Simulation summary

compound; symmetry; system; functional; mean atomic volume [Å³/atom]; experiment
SeTe2; P63mc, #186; started as Cmc21; DFT-LDA; 27.9; -
In4N3P; R3m, #160; -; PET-OMat-S (machine-learned potential); 18.3; -
C12H4I4O2S4; P-1; at 1.5 GPa; PET-MAD-S 1.6+D3(BJ) (machine-learned potential); 15.7; C12H4I4O2S4 (P-1) at ambient pressure: volume 17.76 Å³/atom (300 K, diffraction)
rutile TaO2; P42/mnm; -; DFT (PBEsol); 11.7; TaO2 (I41/a): volume 11.31 Å³/atom (diffraction)
intermetallic AgCu3; C2/m, #12; -; DFT (PBEsol); 12.9; -
copper silicide CuSi; Immm, #71; -; r2SCAN+rVV10; 13.7; -
aluminum oxide Al6O; R-3m, #166; -; MACE-MPA-0 (machine-learned potential); 21.7; -
NiAuCu3In; P3m1; -; PET-OMat-S (machine-learned potential); 14.2; -
AcOH; R-3m; -; DFT (PBEsol); 17.2; -
fluorite-type SiO2; Fm-3m; -; DFT-LDA; 7.7; SiO2 (P3221): volume 12.56 Å³/atom (diffraction)
intermetallic Y3Ni; Cmcm, #63; -; r2SCAN meta-GGA; 27.0; -
zirconium platinum selenide ZrPt2Se6; C2/m, #12; -2.4% biaxial strain in the (001) plane; r2SCAN+D3(BJ); 22.3; -
magnesium silver bismuth antimonide Mg4Ag4Bi3Sb; I4mm, #107; -; DFT-LDA; 22.1; -
intermetallic Pt5CuAl4; P4/mmm, #123; -; r2SCAN meta-GGA; 14.2; -
C4H5N3O5; P-1, #2; -2.4% biaxial strain in the (001) plane; r2SCAN+D3(BJ); 9.2; unstrained C4H5N3O5 (P-1): volume 9.84 Å³/atom (170 K, diffraction)
sodium lithium zinc oxide NaLiZnO2; P3m1, #156; -2.4% uniaxial strain along [0001]; HSE06 hybrid DFT; 10.7; -
SiTe2 (silicon ditelluride); Pa-3, #205; -; r2SCAN meta-GGA; 26.2; -
yttrium gold tin sulfide YAuSnS3; Cmcm, #63; -; r2SCAN meta-GGA; 24.4; -
intermetallic WRu4Al3; I4/mmm, #139; -; r2SCAN meta-GGA; 13.7; -
TiAlN2; R-3m; -; r2SCAN meta-GGA; 8.9; -
CsPbBr3 (cesium lead tribromide); Cmcm, #63; -2% uniaxial strain along [100]; N12; 39.1; unstrained CsPbBr3 (Pnma): volume 39.83 Å³/atom (diffraction)
indium aluminum nitride In4AlN5; Cm, #8; -; PET-OMat-S (machine-learned potential); 14.8; -
C8H4N2S2; P21/c, #14; at 1.5 GPa; rVV10; 10.7; C8H4N2S2 (P21/c) at ambient pressure: volume 11.69 Å³/atom (153 K, diffraction)
CoIn2TiO6; R3; +0.75% biaxial strain in the (0001) plane; DFT (PBEsol); 11.4; -